BiTe (bismuth monotelluride) in Fm-3m by r2SCAN+rVV10 → volume 33 Å³/atom; vs experiment: volume 33.85 Å³/atom (diffraction)
MgAuSb in P63mc by PBE → volume 23 Å³/atom
La2H2Se in P-3m1 by r2SCAN → volume 21 Å³/atom
LaRh4Be6 in P-6m2 by r2SCAN → volume 13 Å³/atom
InGa2AlSe4 in P3m1 by rev-vdW-DF2 → volume 26 Å³/atom
Be3WN4 in Pmn21 by r2SCAN → volume 9 Å³/atom
BaAg2CuSe3 in P21/m by r2SCAN → volume 23 Å³/atom
Pb2HgBr6 in P-31m by optB86b-vdW → volume 34 Å³/atom